## Nb2Mn3Pt (R-3m), Ag substituting for Pt, 1 in 4
r2SCAN+rVV10 results
average DOS within approximately ±0.4 eV of the Fermi level: 0.951 states/eV per atom

## WO3 (tungstic oxide) (P-421m, no. 113), Fe(W) defect, 1 in 8
hybrid DFT (HSE06) results
calculated HOMO-LUMO gap: 0.973 eV
net spin magnetic moment per cell: 4 μ_B
highest spin moment of any atom: 1.765 μ_B

## ferruccite (sodium fluoborate) (Cmcm, no. 63)
DFT-PBEsol results
atomic volume: 12.0 Å^3/atom
expt.: volume 12.11 Å³/atom (diffraction)

## Y2Mn2ReNiSi4 (I-4, no. 82)
SevenNet-l3i5 (machine-learned potential) results
G_VRH: 52.44 GPa
Young's modulus E in the Hill approximation: 139.0 GPa
highest zone-center phonon frequency of the computed cell: 414.3 cm-1
ΔH_mix relative to Y2Mn3NiSi4 (P-4m2) and Y2Re3NiSi4 (P-4m2): 3.753 meV per atom
polycrystalline Poisson's ratio ν (Hill average): 0.326
aggregate compressional wave velocity VP: 5.517 km/s